With PET-OMat-S (machine-learned potential), we obtain for Ti6Al3C2N [P6_322, hexagonal] a bulk modulus of 136 GPa.
Calculations on Co2In3AgCu4 [Amm2, orthorhombic] with MACE-MPA-0 (machine-learned potential) yield a formation enthalpy of 0.18 eV atom⁻¹.
With LDA, we obtain for the neutral V_La defect in LaTlSe2 [R-3m, rhombohedral] (28-atom cell, from the pure elements) (remark: doubtful: it includes the strain energy of another functional's geometry) a defect formation enthalpy ΔHf of 7.75 eV.
Calculations on a (100)-oriented surface of SrCuSF [P4/nmm, tetragonal] (9.7 Å film) with r2SCAN+D4 yield a calculated band gap of 1.96 eV. Experimentally, bulk SrCuSF (P4/nmm) has a band gap of 3.1 eV.
With r2SCAN+rVV10, we obtain for Ru substituting for In in CuAu-ordered CuInS2 [P-4m2] (1 in 8) a net spin magnetization integrated over the cell of 1 Bohr magnetons and a maximum local spin moment of 0.635 Bohr magnetons.
Calculations on the Cd_Cu defect in Sc4AgCu2Zn [R-3m, rhombohedral] (1 in 8) with HISS yield a D(E) averaged from about 0.4 eV below to about 0.4 eV above EF of 0.529 states/eV per atom.
With r²SCAN, we obtain for the (001) surface of LuNbO4 [C2/m] (20.2 Å film) an ionisation energy of 7.66 eV.
With PBEsol, we obtain for a (110)-oriented surface of ScTi4Ir5 [P4/mmm, tetragonal] (4.2 Å film) a work function of 4.29 eV.
With PBEsol, we obtain for a thin (0001)-oriented layer of Mg4PdAu2 (about 15 Å thick (on the ordered crystal's own axes), with Al for the outermost Mg) a D(E) averaged from about 0.2 eV below to about 0.2 eV above EF of 0.304 states/eV per atom.
With HSEsol, we obtain for the Zn_Be defect in BeAg2SnSe4 [I-42m, tetragonal] (1 in 4) a calculated widest gap in the density of states around EF of 0.632 eV and a calculated energy separation between the highest filled and lowest empty states of 0.632 eV.
With HSE06, we obtain for the neutral V_As defect (next to 2 Al and 2 In) in InGa2AlAs4 [Pmm2, orthorhombic] (32-atom cell, from the pure elements) (remark: doubtful: it includes the strain energy of another functional's geometry) a defect formation enthalpy ΔHf of 3.26 eV.
Calculations on a (001)-oriented surface of VW5Mo6 [Immm, orthorhombic] (19.9 Å film) with HSE06 yield a work function of 4.75 eV.
With PBEsol, we obtain for the (100) surface of SrCuNiF6 [C2] (8.1 Å film) an ionisation energy of 6.16 eV.
Calculations on CsCl-type YbPd with r²SCAN yield a length of lattice vector a of 3.464 Å. In the lab, it shows a = 3.447 Å (diffraction).
Calculations on LiBaBi [P6_3/mmc, hexagonal] with mBEEF (remark: doubtful: it includes the strain energy of another functional's geometry) yield a formation enthalpy of -0.94 eV atom⁻¹.
Calculations on Cu7IrAl8O16 [C2/m, monoclinic] (close pair) with r²SCAN (remark: doubtful: the reference from which the result counts may be unsound) yield a defect–defect interaction energy (negative if attractive) of -1.476 eV.
Calculations on a neutral P vacancy in CaRuFeP2 [I-4m2] (25-atom cell, from the pure elements) with BLYP (remark: doubtful: it includes the strain energy of another functional's geometry) yield a defect formation enthalpy ΔHf of 2.98 eV.
Calculations on the Cd_Al defect (site 3 of 3) in HfNi4Al3 [P4/mmm, tetragonal] (1 in 12) with HSE06 yield an energy of substitution of 1.43 eV.
With PBEsol, we obtain for TiPd2Sn [I4/mmm] a Debye temperature derived from elastic moduli of 218.4 K. When it is measured, the Debye temperature is 237 K (polycrystal, calorimetric, low-temperature specific heat).
Calculations on Ti3Cu4Al2 [P-3m1, trigonal] with PBEsol yield an elastic constant C13 of 69.02 GPa, an elastic constant C33 of 291.6 GPa, an elastic constant C44 of 47.54 GPa, a maximum local spin moment of 0.487 Bohr magnetons, a νH of 0.313 and a polycrystalline longitudinal sound velocity of 6.037 km s⁻¹.
With HSE06, we obtain for a (010)-oriented surface of Sc4AsTe4 [C2/m, monoclinic] (8.0 Å film) a D(E) averaged from about 0.2 eV below to about 0.2 eV above EF of 0.379 states/eV per atom.
With PBEsol, we obtain for Mg2CdZnTe4 [R3m] a conduction-band effective mass of 0.12 mₑ.
Calculations on the (110) surface of CaYAgAl [F-43m] (10.2 Å film) with r²SCAN yield an E_surf of 0.91 J m-2.
Calculations on CaRuAsF [P4/nmm, tetragonal] with rev-vdW-DF2 yield a D(E) averaged from about 0.2 eV below to about 0.2 eV above EF of 0.242 states/eV per atom.